According to DFT (PBEsol), W2Cr3Mo in Amm2, no. 38 has a density of states within about 0.2 eV of the Fermi energy of 0.662 states/eV per atom.
At the DFT (PBEsol) level, delafossite silver indium oxide (uniaxially strained by +2% along [11-20], zero transverse strain) shows a lowest zone-center optical phonon frequency (negative if imaginary) of 83.82 cm⁻¹.
According to MS-PBEl, Ti2CAs in R-3m, no. 166 has a density of states within about 0.2 eV of the Fermi energy of 0.629 states/eV per atom, an average band velocity magnitude at E_F of 3.413 10⁵ m/s and an E − E(P63/mmc) of 96.76 meV atom⁻¹.
At the revTPSS level, VRu in P4/mmm, no. 123 shows a volume per atom of 13.2 Å3/atom. When VRu (P4/mmm) is measured, the volume is 13.54 Å³/atom (diffraction).
According to DFT (PBEsol), Cu2ZnSiSSe3 in Cm has a ΔE_f of -0.43 eV/atom.
According to HSE06 hybrid DFT, PtPdCoNi in Imma, no. 74 has a density of states within about 0.4 eV of the Fermi energy of 0.306 states/eV per atom, a spin polarization near the Fermi level of -41.62 %, a maximum phonon frequency at Γ (simulation cell) of 241.5 cm⁻¹ and a max. atomic spin moment m_s of 2.505 Bohr magnetons.
At the r2SCAN+rVV10+SOC level, Ba2AgCu in R3m, no. 160 (biaxial ε_∥ = -1%, (11-20) plane) shows a volume per atom of 37.3 Å3/atom.
According to r2SCAN meta-GGA, Ge8SiC in Imm2 (-1.2% biaxial strain in the (001) plane) has a volume per atom of 19.8 Å3/atom.
At the HSE06 hybrid DFT level, CaAuAs in P-6m2, no. 187 (uniaxially strained by +4.5% along [1-100], zero transverse strain) shows a lowest zone-center optical phonon frequency (negative if imaginary) of 51.93 cm⁻¹.
According to DFT-LDA, SnGe2 in P-3m1, no. 164 (biaxial ε_∥ = -1%, (0001) plane) has a calculated band-gap energy of 0.00 eV.
According to HSE12s, ScAg2Ga2 in I4/mmm (on the lattice of YAg2Ga2) has a density of states within about 0.2 eV of the Fermi energy of 0.438 states/eV per atom.
At the r2SCAN meta-GGA level, Sn2SSeTe2 in C2, no. 5 shows a hole effective mass (harmonic mean over directions) of 0.203 m₀.
According to r2SCAN+D3(BJ), CsKOsO4 in I-4, no. 82 has a volume per atom of 25.1 Å3/atom.
At the HSE06 hybrid DFT level, LaZnAsO in R-3m shows a theoretical density of 6.273 g/cm3, a mean nearest-neighbour distance of 2.433 Å, a cell parameter a of 4.107 Å, a cell length c of 32.09 Å and an average of the 4 shortest interatomic distances from the La site of 2.432 Å.
At the r2SCAN meta-GGA level, Li7O2I3 in I4/mmm shows a hole effective mass (harmonic mean over directions) of 1.952 m₀.
At the r2SCAN meta-GGA level, InAlWO6 in P-31c, no. 163 (biaxial ε_∥ = +3%, (0001) plane) shows a strain energy of 23.31 meV atom⁻¹ and an average in-plane stress (tensile positive) of 11.06 GPa.
At the SevenNet-0 (machine-learned potential) level, Lu2B2O4SeS in Cm, no. 8 shows a lowest zone-center optical phonon frequency (negative if imaginary) of 62.90 cm⁻¹.
At the vdW-DF2 level, zincblende cadmium(II) telluride in F-43m, no. 216 (biaxial ε_∥ = -2%, (111) plane) shows a strain energy of 5.936 meV atom⁻¹ and an average in-plane stress (tensile positive) of -1.151 GPa.
According to DFT-LDA, FeCd2Ag in P4/mmm, no. 123 has a density of states within about 0.2 eV of the Fermi energy of 0.615 states/eV per atom, an average band velocity magnitude at E_F of 4.811 10⁵ m/s, a spin polarization near the Fermi level of -42.00 % and a max. atomic spin moment m_s of 2.379 Bohr magnetons.
According to SevenNet-l3i5 (machine-learned potential), Ca2Mg3Pd in R-3m, no. 166 has an elastic stiffness c44 of 16.10 GPa, a ν_H of 0.326, a polycrystalline longitudinal sound velocity of 4.409 km/s, a speed of sound (shear waves, polycrystal) of 2.239 km/s and an elastic-constant Debye temperature T_D of 257.0 K.
At the DFT (PBEsol) level, PbIrF6 in R-3, no. 148 shows a speed of sound (shear waves, polycrystal) of 1.120 km/s and an elastic-constant Debye temperature T_D of 145.7 K.
According to r2SCAN meta-GGA, Pd5Ge2Si3 in P4/mmm, no. 123 (lattice fixed to that of Ru5Ge2Si3) has an electron-phonon resistivity at 300 K of 12.9 μΩ-cm.
At the B3LYP level, Ba2OsBiO6 in R-3, no. 148 (remark: not the ground state) shows a magnetic moment of 0.30 μB/atom.
According to HSE06 hybrid DFT, InZn in Pmmn, no. 59 has a volume per atom of 21.4 Å3/atom.
At the DFT-LDA level, InSnGaF6 in P3, no. 143 shows a volume per atom of 14.1 Å3/atom.
According to optB86b-vdW, ICl (iodine(I) chloride) in Cmcm, no. 63 (remark: doubtful: it relaxed to a cell whose proportions differ from the given one's by over 8%) has a calculated band-gap energy of 1.30 eV.
At the DFT (PBEsol) level, BaMgPF in P4/nmm, no. 129 shows a lowest zone-center optical phonon frequency (negative if imaginary) of 78.98 cm⁻¹, a directionally averaged lattice thermal conductivity κ_L at 300 K of 5.207 W/m-K, a basal-plane (⊥ c) lattice thermal conductivity at T = 300 K of 6.245 W/m-K, a c-axis phonon thermal conductivity κ_ph at T = 300 K of 3.130 W/m-K and an isotopically pure lattice thermal conductivity κ_pure at 300 K, averaged over x, y and z of 5.274 W/m-K.
According to PET-MAD-S 1.6 (machine-learned potential), PbC2Si5 in Cm, no. 8 (remark: doubtful: it relaxed to a cell whose proportions differ from the given one's by over 8%) has a volume per atom of 15.9 Å3/atom.
At the HLE16 level, chalcopyrite zinc tin diphosphide in I-42d, no. 122 shows a calculated min. direct gap of 1.382 eV. Experiment gives it a band gap of 1.45 eV (chalcopyrite, 300 K, direct, undoped).
According to r2SCAN meta-GGA, Ba2Mg2SeS3 in Pmm2 (-1% uniaxial strain along [001]) has a calculated band-gap energy of 2.62 eV.
According to r2SCAN meta-GGA, Mo3WO12 in P1, no. 1 has a volume per atom of 13.2 Å3/atom.
According to r2SCAN meta-GGA, 9R perovskite barium metasilicate (biaxial ε_∥ = -1.2%, (11-20) plane) has a lowest zone-center optical phonon frequency (negative if imaginary) of 117.9 cm⁻¹, an average high-frequency dielectric constant of 3.672 and a long-wavelength refractive index n_∞ averaged over polarisation directions of 1.916. In experiments on unstrained BaSiO3 (amorphous), the refractive index is 1.646 (at 589 nm).